Simulation summary

Compound	Space group	System	Theory	Remark	Calculated band gap [eV]	measured
AuSe₂	P6₃/mmc	-	DFT (PBEsol)	-	0.00	-
NaBaSrO₆I	F-43m	-	hybrid DFT (HSE06)	-	4.65	-
Cs2SF4Cl2	I4/m	-	hybrid DFT (HSE06)	-	3.06	-
Pd4AgAl5	P4/mmm	-	hybrid DFT (HSE06)	-	0.00	-
AlP (aluminum phosphide)	P4₂/mnm	+1% biaxial strain in the (100) plane	rSCAN	-	2.04	unstrained AlP (F-43m): band gap 2.43 eV
MgRuCuSn	F-43m	-	HSE03	-	0.00	-
BaIn₂PbO₆	R-3	-	HISS	-	4.18	-
Ba₂CuAgCd₂S₅	Cm	-	SG4	-	1.08	-
SrYGa4	I-4m2	-	DFT (r2SCAN)	-	0.00	-
TaNbCSn	P-3m1	on the lattice of VNbCSn	DFT (r2SCAN)	-	0.00	-
CuGaSTe	I2₁2₁2₁	-	DFT (PBEsol)	-	0.28	-
LaYIn₂O₆	Pmn2₁	-	hybrid DFT (HSE06)	-	4.28	-
Ir₂Al₃	P-3m1	-	DFT (PBEsol)	-	0.00	-
W₂CuPd₃	Pmm2	on the lattice of W2PtPd3	HISS	-	0.00	-
Cu2Sb-type manganese aluminum germanide	P4/nmm	+2% uniaxial strain along [001]	DFT (PBEsol)	-	0.00	unstrained MnAlGe (P4/nmm): band gap 0 eV (metallic, no gap)
BaPb₃Se₄	Cmmm	on the lattice of SrPb3Se4	WC	-	0.68	-
BaCdIn₃	I-4m2	-	DFT (LDA)	-	0.00	-
ordered AlAs₀.₆Sb₀.₄	I-4m2	-	DFT (LDA)	-	0.90	-
Nb2Cr3Mo	R-3m	+0.5% biaxial strain in the (0001) plane	AM05	-	0.00	-
ZrCuIn₅	P4/mmm	-	r2SCAN+SOC	-	0.00	-
ordered Sc₀.₄In₀.₂Ga₀.₄N	I4mm	on the lattice of Sc2InAl2N5	HSEsol	-	1.68	-
CdS (cadmium sulfide)	R3m	+2.25% biaxial strain in the (0001) plane, other dimensions held	hybrid DFT (HSE06)	-	2.03	unstrained CdS (P63mc): band gap 2.42 eV
Mo₂Ge	P-31m	-	hybrid DFT (HSE06)	doubtful: it relaxed to a cell whose proportions differ from the given one's by over 8%	0.00	-
ordered SnS₀.₂Se₀.₄Te₀.₄	I4mm	on the lattice of Pb5SSe2Te2	CAM-B3LYP+SOC	-	2.58	-